Simulation summary

Q: What does r2SCAN+rVV10 give for Cs2MnSnCl6 (space group P4/mbm)?
A: The electron effective mass in the lightest direction is 0.41 m_e, the largest principal value of the conduction-band effective mass tensor is 1.09 m_e, the m*_DOS,e is 0.75 m_e, the energy separation to the next conduction band at the CBM is 0.32 eV, the minimum energy separation to the next conduction band for states near the CBM is 0.19 eV and the magnitude of the exchange splitting of the conduction band edge is 0.00 eV.

Q: What does r2SCAN+rVV10 give for barium indium bismuth telluride (Ba2In13BiTe2) (space group Cmcm)?
A: The E_f is -0.4 eV atom⁻¹.

Task: estimate the r2SCAN+rVV10 result for LiRaCl3 (space group P4/mbm).
Answer: net magnetization 0.0 μB per atom

Task: estimate the r2SCAN+rVV10 result for intermetallic Li6Ba2Au (space group Cmcm).
Answer: mean atomic volume 28 Å^3/atom

Q: What does r2SCAN+D4 give for Ga3AsO6 (space group Pm)?
A: The E_f is -1.9 eV atom⁻¹.

In experiments on SrLaAlO4 (alloy, I4/mmm), the refractive index is 1.996 (along c, ellipsometry at 488 nm).
Task: estimate the r2SCAN, of the electrons alone, at long wavelengths result for strontium lanthanum aluminum oxide (SrLaAlO4) (space group I4mm).
Answer: n 2.002 and birefringence δ 0.016

Task: estimate the r2SCAN result for scandium tantalum nitride (ScTa3N6) (space group R-3).
Answer: mean atomic volume 12 Å^3/atom

Task: estimate the r2SCAN+rVV10 result for mercury manganese sulfide (HgMnS2) (space group R3m).
Answer: m*_DOS,e 0.18 m_e, electron effective mass in the lightest direction 0.16 m_e, largest principal value of the conduction-band effective mass tensor 0.23 m_e, energy separation to the next conduction band at the CBM 1.91 eV, hole density-of-states effective mass 1.60 m_e and lowest hole effective mass in any crystal direction 0.61 m_e

Experiment gives Ba2Pb (Pnma) a formation enthalpy of -201 kJ/mol.
Q: What does PBE give for intermetallic Ba2Pb (space group P4/nmm)?
A: The E_f is -0.5 eV atom⁻¹.

Q: What does PBE give for PdPo2 (space group P-3m1)?
A: The mean atomic volume is 28 Å^3/atom.

Q: What does r2SCAN give for potassium nickel sulfide (K2Ni3S4) (space group Fddd)?
A: The r2SCAN coherence fraction κC/(κP + κC) at 300 K is 8 %, the ratio of κL in the most conductive direction to that in the least conductive at 300 K (Boltzmann transport, r²SCAN) is 7.30, the minimum over directions of the lattice thermal conductivity κl at 300 K from r2SCAN Boltzmann transport is 0.44 W m-1 K-1, the mean phonon Γ/ω (r2SCAN, 300 K) is 1.7 %, the largest principal value of the r2SCAN BTE lattice thermal conductivity tensor at 300 K is 3.18 W m-1 K-1 and the phonon mean-free-path at a normalised accumulated thermal conductivity of 0.5 at 300 K (Peierls–Boltzmann equation, r²SCAN) is 7.4 nm.

Q: What does optB86b-vdW give for wolframite InTaO4?
A: The E_f is -2.5 eV atom⁻¹.

Task: estimate the r2SCAN result for cesium lithium aluminum fluoride (Cs2LiAlF6) (space group Fm-3m).
Answer: E_f -3.4 eV atom⁻¹

Task: estimate the DD-r2SCANH with spin-orbit coupling result for thallium magnesium sulfide (Tl2MgS2) (space group P-3m1).
Answer: calculated energy band gap 1.6 eV

Task: estimate the HSE06 with spin-orbit coupling result for Ba5Sb2Te4F8 (space group Fmm2).
Answer: HSE06 spin splitting at the conduction band minimum 160 meV

Task: estimate the r2SCAN+rVV10 result for Cs3LiAg2Te3 (space group Amm2).
Answer: E_f -0.9 eV atom⁻¹

Task: estimate the PBEsol result for Sn2Sb12P7 (space group P-3).
Answer: E_f 0.1 eV atom⁻¹

Task: estimate the PBEsol result for intermetallic Li6Cd5 (space group Ibam).
Answer: net magnetization 0.0 μB per atom

Q: What does HSE06 give for GaSbO4 (space group I4_1md)?
A: The net magnetization is 0.0 μB per atom.

Task: estimate the r2SCAN+rVV10 result for cesium bismuth bromide (Cs2BiBr5) (space group Pnma).
Answer: net magnetization 0.0 μB per atom

Task: estimate the r2SCAN result for K2Pb2Nb4O13 (space group Amm2).
Answer: net magnetization 0.0 μB per atom

Experiment gives P2O5 (Fdd2) a formation enthalpy of -2.292 eV/atom (orthorhombic, 298 K).
Q: What does r2SCAN give for P2O5 (space group Fdd2)?
A: The E_f is -2.1 eV atom⁻¹.

Q: What does HSE06 give for Hg(NH2)Cl (space group Pmma)?
A: The calculated energy band gap is 3.9 eV.

Task: estimate the HSE06 result for sodium gallium telluride (NaGaTe2) (space group I4/mcm).
Answer: calculated energy band gap 0.9 eV